Simulation summary

Hf2S3Se [Cm]
functional: vdW-DF-cx
volume per atom: 22.0 Å3/atom

PbFCl-type CaFBr [P4/nmm]
functional: PET-MAD-S 1.6 (machine-learned potential)
E_f: -3.39 eV per atom

TiGeO4 [P2_1/c], lattice parameters set to SnGeO4 values
functional: LAK
average electron effective mass: 1.43 m_e

Sc3TaO7 [C222_1], biaxially strained by +1% in the (001) plane
functional: revTPSS
computed band gap: 3.51 eV

hexagonal β-CuCNS
functional: DFT-PBEsol
volume per atom: 16.6 Å3/atom
experiment: CuCNS (Pbca): volume = 16.53 Å³/atom (diffraction)

TbCrTeO6 [P-31c]
functional: PBE+U
volume per atom: 12.8 Å3/atom

CuPt-ordered InGaAs2 [R3m], +0.8% biaxial strain in the (0001) plane
functional: PET-OMat-S (machine-learned potential)
energy difference ΔE with respect to the unstrained lattice: 1.189 meV/atom
half-trace of the in-plane stress tensor (compression negative): 0.882 GPa

MoSi3C4 [P3m1]
functional: DFT-PBE
volume per atom: 11.1 Å3/atom